Ti3TaC3 in Cmcm, -0.8% biaxial strain in the (010) plane
functional: r²SCAN
density of states within about 0.4 eV of the Fermi level: 0.335 states/eV per atom
energy relative to the unstrained cell: 2.342 meV/atom
mean in-plane stress, positive in tension: -4.147 GPa

Ba2Cd2As2O in I4/mmm, #139
functional: PBEsol
formation energy: -1.0 eV per atom

MnAu7 in Fm-3m, #225, at the lattice parameters of MnRh7
functional: r²SCAN
net magnetic moment: 0.0 μB per atom

FeNi3 in I4/mmm, #139
functional: LDA
volume: 10 Å³ per atom
expt.: FeNi3 (Pm-3m): volume 11.14 Å³/atom (diffraction)

Fe2Li6CuAg in Cm, #8, at the lattice parameters of Fe2Pd6CuAg
functional: PBEsol
net magnetic moment: 0.5 μB per atom

CuAlOSe in P4/nmm, #129
functional: r²SCAN+rVV10
volume: 13 Å³ per atom

BaWO4 in I41/amd, #141
functional: r²SCAN
elastic constant C33: 135.9 GPa
elastic constant C44: 14.82 GPa
Poisson's ratio (Hill average): 0.393
longitudinal speed of sound in a polycrystal: 3.704 km/s
transverse speed of sound in a polycrystal: 1.554 km/s
elastic Debye temperature: 195.0 K

TiRhCoCd in F-43m, #216
functional: PET-OMat-S (machine-learned potential)
shear modulus (Hill average): 53.10 GPa
Young's modulus (Hill average): 144.0 GPa
highest zone-centre vibration of the computed cell: 254.5 cm⁻¹
Poisson's ratio (Hill average): 0.356
longitudinal speed of sound in a polycrystal: 5.131 km/s
transverse speed of sound in a polycrystal: 2.426 km/s

HfCrRuAl in F-43m, #216, (111)-plane biaxial strain: +2.4%, cell clamped out of plane
functional: PBEsol
computed band gap: 0.0 eV

La2S2Te in R3m, #160
functional: rev-vdW-DF2
formation energy: -1.9 eV per atom

Au3NbS2Se2 in Cmm2, #35
functional: PBEsol
formation energy: -0.3 eV per atom

NbMo3Co3 in P-6m2, #187, -0.75% strain applied along the [11-20] axis
functional: PBEsol
density of states within about 0.2 eV of the Fermi level: 0.972 states/eV per atom
energy relative to the unstrained cell: 0.730 meV/atom
uniaxial stress, positive in tension: -2.566 GPa

C8H5ClN4 in P-1, #2
functional: DD-r²SCANH
computed smallest direct gap: 5.377 eV

eta-AuSn4 in Ccce, #68, +3% axial strain along [010] at fixed cross-section
functional: WC
density of states within about 0.2 eV of the Fermi level: 0.466 states/eV per atom

MgZrHg in P4/nmm, #129, at the lattice parameters of MgZrZn
functional: rSCAN
density of states within about 0.2 eV of the Fermi level: 0.483 states/eV per atom

Nb2CO2 in R-3m, #166
functional: r²SCAN+D3(BJ)
formation energy: -1.9 eV per atom

In3B2SbAs4 in Imm2, #44, -3.6% strain applied along the [100] axis
functional: HSE06
density of states within about 0.2 eV of the Fermi level: 0.079 states/eV per atom

zinc-blende HgSe in F-43m, +3% shear strain between [001] and [110]
functional: PET-OMat-S (machine-learned potential)
energy relative to the unstrained cell: 1.822 meV/atom
shear stress: 0.646 GPa

Si3C2Ge in Cm, #8
functional: PBEsol
formation energy: 0.2 eV per atom

USn2 in Cmmm, #65
functional: TASK
net magnetic moment: 1.0 μB per atom

Zn6SSe2Te3 in Aem2, #39
functional: HSE06
computed band gap: 1.9 eV

MnPt4Ni5 in P4/m
functional: LDA
net magnetic moment: 0.5 μB per atom

CsKCu2C4 in P4/mmm, #123, +1.5% (001) biaxial strain
functional: r²SCAN
energy relative to the unstrained cell: 1.268 meV/atom
mean in-plane stress, positive in tension: 0.575 GPa

double perovskite Ba2ZnMoO6
functional: sX-LDA
onset of strong absorption (10 per μm): 3.801 eV
reflectance at 589 nm: 16.26 %
refractive index at 589 nm: 2.351
extinction coefficient at 589 nm: 0.000
refractive index at 193 nm: 1.995
extinction coefficient at 193 nm: 0.280